Computed values

compound & space group & system & theory & remark & result & expt. \\
\hline
HfGe & F-43m & on the lattice of PbGe & DFT-HSE06 & - & calculated band gap Eg 1.0 eV & unstrained HfGe (Pnma): band gap = 0 eV (metallic, no gap) \\
Sn3HfO8 & I-42m & - & DFT-PBEsol & - & softest optical mode frequency at q = 0 (negative if unstable) -116.7 cm⁻¹; average high-frequency dielectric constant 5.250; directionally averaged long-wavelength refractive index 2.291 & - \\
Al2CoTi & Fm-3m & on the lattice of FeCoAl2 & DFT-PBE & - & net spin moment 0.3 Bohr magnetons per atom & - \\
Hg2SSe & Cm & - & SevenNet-0 (machine-learned potential) & without LO-TO splitting & ω_max(Γ) 245 cm⁻¹ & - \\
B2 RuAl & Pm-3m & - & DFT-PBE & - & cell parameter a 3.003 angstrom; theoretical density 7.849 g/cc; mean NN distance 2.601 angstrom; shortest Al nearest-neighbour distance 2.601 angstrom; longest Al bond length in the first coordination shell 2.601 angstrom & a = 2.992 Å (quoted from Fleischer et al.), density = 7.87 g/cm³ (CsCl type (B2), theoretical density) \\
DyTaO4 & P2/c & +1% biaxial strain in the (010) plane & DFT-PBEsol & - & largest atomic spin magnetic moment 4.843 μB; strain energy 2.346 meV/atom; mean in-plane stress (negative in compression) 3.267 GPa & - \\
R8 Si & - & - & PET-MAD-S 1.6 (machine-learned potential) & - & Hill shear modulus 64.12 GPa; Young's modulus (Voigt–Reuss–Hill average) 152.3 GPa; elastic modulus C11 181.3 GPa; elastic modulus C12 39.51 GPa; elastic modulus C13 38.58 GPa; elastic modulus C33 140.7 GPa & Si (Fd-3m): shear modulus = 64.1 GPa; Si (diamond, Fd-3m): Young's modulus = 160 GPa \\
AlZnScO4 & R3m & -2.4% biaxial strain in the (0001) plane & DFT-PBEsol & doubtful & harmonic mean of the directional hole effective masses 1.801 m0 & - \\